Computed values

Crystal	Space group	Case	measured	Method	Remark	Result
Fe3Al2Si3O12	Ia-3d	element: Fe	-	harmonic phonons (r²SCAN+U, with PBEsol+U's Born charges)	-	lowest optical phonon frequency at Γ from r2SCAN+U (negative if imaginary) 103 cm-1; highest zone-centre mode frequency from r²SCAN+U, neglecting LO–TO splitting 1040 cm-1; min ω$_{ph}$(q) over cell-doubling q (r2SCAN+U, < 0 if imaginary) 96 cm-1; imaginary soft-mode frequency from r2SCAN with a Hubbard U correction (most negative value, 0 if none) 0 cm-1; maximum phonon frequency (r2SCAN+U) 1040 cm-1; average vibrational frequency from r2SCAN with a Hubbard U correction 465 cm-1
alpha-ThSi2-type LaSi$_{2}$	-	(103) surface	-	r²SCAN	-	WF 4.03 eV
tetragonal ThHTe	P4/nmm, #129	-	-	r²SCAN	-	bulk modulus K 80 GPa
hexagonal LuAlO$_{3}$	P6$_{3}$/mmc, #194	-	-	HSE06	-	formation enthalpy -3.36 eV per atom
trigonal Sr$_{5}$Ta$_{4}$O$_{15}$	P-3m1, #164	(01-12) surface	-	r²SCAN+rVV10	-	surface formation energy 1.36 J m⁻²
tetragonal ZnMn$_{2}$WN$_{4}$	P-42m, #111	-	-	HSE06	-	computed VBM–CBM gap 2.42 eV
monoclinic P$_{2}$O$_{5}$	C2/c, #15	-	-	an optimally tuned hybrid (PBE-based)	-	computed direct–fundamental bandgap difference (optimally tuned hybrid functional) 0.06 eV; tuned fraction of short-range exact exchange 34.5 %; spread Ω of the Wannier function used in the optimal tuning 0.77 Å²
monoclinic AgSbS$_{2}$	Cm, #8	-	AgSbS2 (phase not stated): formation enthalpy -103 kJ/mol (298 K, EMF)	HSE06	-	formation enthalpy -0.18 eV per atom
HgS	C2/c	-	HgS (F-43m): volume 25.05 Å³/atom (diffraction)	r²SCAN+rVV10	-	mean atomic volume 24.3 Å3/atom
LiNbO3-type ZnTiO$_{3}$	-	-	-	r²SCAN, of the electrons alone, at long wavelengths	-	index of refraction 2.349; birefringence magnitude 0.145
hexagonal Zr$_{2}$Mo$_{2}$GeC$_{3}$	P6$_{3}$/mmc, #194	-	-	r²SCAN	-	formation enthalpy -0.55 eV per atom
rhombohedral FeCoBe$_{8}$AlSi	R3m, #160	-	-	r²SCAN	-	crystallographic density D$_{x}$ 3.97 g/cm3; energy relative to competing phases 0 meV/atom; E$_{coh}$ 4.25 eV per atom
tetragonal LaCuSbO	P4/nmm, #129	-	-	r²SCAN+rVV10	-	bulk modulus K 73 GPa
tetragonal Li$_{3}$CaPt$_{2}$SnBi	P-4m2, #115	-	-	r²SCAN, from the optical spectrum	-	intraband plasma frequency 4.29 eV
Be3H2F4	C2	-	-	r²SCAN+rVV10	-	crystallographic density D$_{x}$ 2.04 g/cm3; energy relative to competing phases 35 meV/atom; E$_{coh}$ 4.54 eV per atom
orthorhombic SrRe$_{3}$OsSi$_{2}$	Amm2, #38	-	-	Meep, on r²SCAN	-	contrast for dense lines and spaces on the mask 93.0 %; mask-induced best-focus difference between two pitches 7.9 nm
Sc2B2S	P-6m2	(11-24) surface	-	r²SCAN	-	surface formation energy 1.58 J m⁻²
monoclinic Zr$_{6}$N$_{5}$	C2/m, #12	spin-orbit: if heavy	-	linear response in r²SCAN	-	EPC constant λ 0.62
joegoldsteinite (MnCr$_{2}$S$_{4}$)	-	-	-	r²SCAN	-	crystallographic density D$_{x}$ 3.70 g/cm3; energy relative to competing phases -26 meV/atom; E$_{coh}$ 4.25 eV per atom
rhombohedral GaAlF$_{6}$	R-3, #148	temperature: 300	-	HSE06	-	HSE06 BTE lattice thermal conductivity κ$_{L}$ in the best-conducting direction at 300 K 10.34 W m⁻¹ K⁻¹; Tr(κ$_{L}$)/3 of the isotope-pure crystal at 300 K from the phonon Boltzmann equation with HSE06 8.73 W m⁻¹ K⁻¹; fractional four-phonon scattering rate Γ$_{4}$/Γ$_{tot}$ of heat-carrying phonons at 300 K from the HSE06 Boltzmann transport equation (BTE) 9.3 %; cutoff MFP giving half of the total lattice thermal conductivity at 300 K by the BTE with the HSE06 hybrid functional 9.5 nm; lattice thermal conductivity along the a axis at 300 K from the Boltzmann transport equation with HSE06 7.90 W m⁻¹ K⁻¹; HSE06-BTE κ$_{l}$ ∥ b at 300 K 7.90 W m⁻¹ K⁻¹
InSi2P	Pmn21	-	-	r²SCAN+rVV10	-	bulk modulus K 82 GPa
CaDy14ZrSe6S18	C2	-	-	r²SCAN	4f levels left out	computed VBM–CBM gap 0.68 eV
hexagonal ScAsSe$_{2}$S	P6$_{3}$/m, #176	-	-	r²SCAN+rVV10, without spin-orbit coupling, over all directions	-	average electron effective mass 0.58 m_e
tetragonal Be$_{5}$P$_{4}$F$_{10}$	P-4m2, #115	element: P	-	r²SCAN-L	-	mean ³¹P NMR shielding constant 821 ppm; spread of ³¹P isotropic shieldings across sites 0 ppm